{"formula": "B2 cesium iodide", "xc": "PBEsol", "computed minimum direct band gap [eV]": 3.92, "lab value": "band gap 6.2 eV"}
{"formula": "open-framework silicon (Si24)", "xc": "HSE06", "computed minimum direct band gap [eV]": 1.08, "lab value": "smallest direct gap 1.39 eV (powder, optical absorption edge)"}
{"formula": "LiAlS2", "sg": "P-4m2", "xc": "r2SCANh", "computed minimum direct band gap [eV]": 4.43, "calculated density [g/cm³]": 2.09, "energy relative to competing phases [meV/atom]": 25}
{"formula": "sodium lanthanum sulfide (NaLaS₂)", "sg": "R3m, No. 160", "xc": "HSE06", "computed minimum direct band gap [eV]": 3.64}
{"formula": "KCoMnF7", "sg": "Imma", "xc": "r2SCAN+U", "computed minimum direct band gap [eV]": 1.58}
{"formula": "strontium chromite (SrCrO₃)", "sg": "P1, No. 1", "xc": "r2SCAN+U", "computed minimum direct band gap [eV]": 0.56}
{"formula": "CaAl₂O₃(TeO₃)", "sg": "R3, No. 146", "xc": "HSE06", "computed minimum direct band gap [eV]": 4.74}
{"formula": "LiYSF2", "sg": "Amm2", "xc": "r2SCAN", "computed minimum direct band gap [eV]": 2.03}
{"formula": "NaBaBiF6", "sg": "P3", "xc": "HSE06", "computed minimum direct band gap [eV]": 7.00, "calculated density [g/cm³]": 5.72, "energy relative to competing phases [meV/atom]": 15}
{"formula": "CsCr₂F₆", "sg": "P2₁2₁2₁, No. 19", "xc": "r2SCAN+U", "computed minimum direct band gap [eV]": 1.82}
{"formula": "InGaTe5", "sg": "I-4", "xc": "HSE06", "computed minimum direct band gap [eV]": 1.54}
{"formula": "rubidium tetrafluorobromate (RbBrF₄)", "sg": "Amm2, No. 38", "xc": "r2SCAN", "computed minimum direct band gap [eV]": 4.16}